Calculated properties

Sn2S3Se (P-1), -0.8% biaxial strain in the (100) plane / r²SCAN+D3(BJ) / lattice constant a 6.517 Å / lattice constant b 7.339 Å / lattice constant c 7.340 Å / density 4.772 g/cm³ / mean distance to the nearest neighbour 2.584 Å / shortest distance from Se to its first shell of neighbours 2.675 Å
CrB2 (R-3m) / r²SCAN / lattice constant a 2.904 Å / lattice constant c 19.08 Å / density 5.265 g/cm³ / mean distance to the nearest neighbour 1.851 Å [measured: CrB2 (P6/mmm): density = 5.22 g/cm³ (pycnometry)]
SrZn2 (I41/amd) / r²SCAN / lattice constant a 4.492 Å / lattice constant c 15.05 Å / density 4.775 g/cm³ / mean distance to the nearest neighbour 2.815 Å
CsTlInNbTe4 (I222) / r²SCAN / lattice constant a 8.250 Å / lattice constant b 8.405 Å / lattice constant c 9.238 Å / density 5.472 g/cm³ / mean distance to the nearest neighbour 2.962 Å
YBaCuFeO5 (P4mm), +1% uniaxial strain along [001] / r²SCAN (remark: not the ground state) / lattice constant a 3.859 Å / lattice constant c 7.829 Å / density 6.061 g/cm³ / mean distance to the nearest neighbour 2.068 Å / shortest distance from O to its first shell of neighbours 1.835 Å / longest distance from O to its first shell of neighbours 1.998 Å [measured: unstrained YBaCuFeO5 (P4mm): a = 3.871, c = 7.663 Å (powder XRD)]
hexagonal ZrO (P-62m) / r²SCAN / lattice constant a 5.286 Å / lattice constant c 3.191 Å / density 6.918 g/cm³ / mean distance to the nearest neighbour 2.184 Å / mean distance from Zr to its 3 nearest neighbours 2.224 Å
Ti2MoPt (P4/mmm) / r²SCAN / lattice constant a 3.173 Å / lattice constant c 6.195 Å / density 10.30 g/cm³ / mean distance to the nearest neighbour 2.712 Å / mean distance from Ti to its 14 nearest neighbours 2.907 Å
MgCd2HgS4 (I-42m), +1% biaxial strain in the (001) plane / r²SCAN / lattice constant a 5.884 Å / lattice constant c 11.52 Å / density 4.812 g/cm³ / mean distance to the nearest neighbour 2.492 Å / shortest distance from Hg to its first shell of neighbours 2.578 Å / longest distance from Hg to its first shell of neighbours 2.578 Å
Sr2CdO3 (Imm2), +2.4% biaxial strain in the (001) plane / PBEsol / lattice constant a 3.641 Å / lattice constant b 15.08 Å / lattice constant c 3.496 Å / density 5.806 g/cm³ / mean distance to the nearest neighbour 2.401 Å / shortest distance from Cd to its first shell of neighbours 2.400 Å
La3CuSnSe7 (P6_3), -2.4% biaxial strain in the (0001) plane / r²SCAN / lattice constant a 10.51 Å / lattice constant c 6.668 Å / density 5.994 g/cm³ / mean distance to the nearest neighbour 2.574 Å / shortest distance from Sn to its first shell of neighbours 2.521 Å / longest distance from Sn to its first shell of neighbours 2.537 Å [measured: unstrained La3CuSnSe7 (hexagonal, P63): a = 10.721, c = 6.277 Å, density = 6.1208 g/cm³ (calculated from X-ray cell)]
AlPbO3 (P-31m), -0.5% uniaxial strain along [11-20] / HSE06 / lattice constant a 5.041 Å / lattice constant c 6.685 Å / density 6.390 g/cm³ / mean distance to the nearest neighbour 1.928 Å / shortest distance from Pb to its first shell of neighbours 2.063 Å / longest distance from Pb to its first shell of neighbours 2.064 Å
Cs2SrCdCl6 (Fm-3m) / r²SCAN / lattice constant a 10.91 Å / density 3.471 g/cm³ / mean distance to the nearest neighbour 2.890 Å / shortest distance from Cs to its first shell of neighbours 3.859 Å / longest distance from Cs to its first shell of neighbours 3.859 Å
YFeB (P4/nmm) / r²SCAN / lattice constant a 3.439 Å / lattice constant c 8.070 Å / density 5.413 g/cm³ / mean distance to the nearest neighbour 2.311 Å / mean distance from B to its 4 nearest neighbours 2.092 Å
GaAlN2 (P4/nmm) / r²SCAN / lattice constant a 2.921 Å / lattice constant c 8.288 Å / density 5.858 g/cm³ / mean distance to the nearest neighbour 2.026 Å / shortest distance from N to its first shell of neighbours 1.994 Å / longest distance from N to its first shell of neighbours 2.157 Å
Cu5Si (P-62m), -1% uniaxial strain along [11-20] / r²SCAN / lattice constant a 4.404 Å / lattice constant c 4.135 Å / density 8.335 g/cm³ / mean distance to the nearest neighbour 2.497 Å / shortest distance from Cu to its first shell of neighbours 2.477 Å / longest distance from Cu to its first shell of neighbours 2.577 Å [measured: unstrained Cu5Si (cubic, P4332): density = 7.9 g/cm³]
Cd2Hg3Te5 (I-4m2) / r²SCAN / lattice constant a 4.651 Å / lattice constant c 32.74 Å / density 6.870 g/cm³ / mean distance to the nearest neighbour 2.841 Å
MgSc2Ir (Fm-3m) / r²SCAN / lattice constant a 6.667 Å / density 6.867 g/cm³ / mean distance to the nearest neighbour 2.887 Å
AgC2N3 (Pnma), +1% biaxial strain in the (001) plane / r²SCAN / lattice constant a 16.20 Å / lattice constant b 3.576 Å / lattice constant c 6.139 Å / density 3.248 g/cm³ / mean distance to the nearest neighbour 1.338 Å / shortest distance from C to its first shell of neighbours 1.167 Å [measured: AgC2N3 (Pnma): a = 16.133, b = 3.612, c = 5.983 Å (diffraction, on the paper's own axes)]
gamma-Sr2GeSe4 / r²SCAN / lattice constant a 10.36 Å / lattice constant b 10.66 Å / lattice constant c 7.460 Å / density 4.543 g/cm³ / mean distance to the nearest neighbour 2.556 Å / shortest distance from Se to its first shell of neighbours 2.364 Å [measured: a = 10.284, b = 10.543, c = 7.411 Å (X-ray diffraction, on the paper's own axes), density = 4.66 g/cm³ (orthorhombic, calculated from lattice parameters)]
Cd3ZnTe3S (Pmm2), +2% uniaxial strain along [001] / HSE06 / lattice constant a 4.375 Å / lattice constant b 8.930 Å / lattice constant c 6.360 Å / density 5.464 g/cm³ / mean distance to the nearest neighbour 2.639 Å / shortest distance from S to its first shell of neighbours 2.503 Å
TaNbW2 (Imm2) / r²SCAN / lattice constant a 3.219 Å / lattice constant b 4.541 Å / lattice constant c 9.209 Å / density 15.83 g/cm³ / mean distance to the nearest neighbour 2.760 Å
RuIn3 (P4_2/mnm) / r²SCAN / lattice constant a 7.022 Å / lattice constant c 7.298 Å / density 8.223 g/cm³ / mean distance to the nearest neighbour 2.669 Å / mean distance from In to its 2 nearest neighbours 2.708 Å [measured: a = 7.003, c = 7.247 Å (diffraction)]
CaSnF6 (P312), at 8 GPa / r²SCAN / lattice constant a 4.843 Å / lattice constant c 5.096 Å / density 4.376 g/cm³ / mean distance to the nearest neighbour 1.984 Å / shortest distance from F to its first shell of neighbours 1.954 Å / longest distance from F to its first shell of neighbours 1.954 Å
Y2B (R-3m) / PBEsol / lattice constant a 3.643 Å / lattice constant c 18.89 Å / density 4.327 g/cm³ / mean distance to the nearest neighbour 2.575 Å